Computed values

zircon-type yttrium orthovanadate by LDA => V/N 12.6 A^3/atom [observed: volume = 13.28 Å³/atom (diffraction)]
TiWVC in P63mc, #186 by LDA => V/N 12.5 A^3/atom
Al4PN3 in R3m, #160 by PET-OMat-S (machine-learned potential) => V/N 12.6 A^3/atom
rock salt barium telluride in Fm-3m, #225, uniaxial strain ∥ [110]: +0.75% by MACE-MPA-0 (machine-learned potential) => V/N 44.6 A^3/atom [observed: unstrained BaTe (Fm-3m): volume = 42.62 Å³/atom (diffraction)]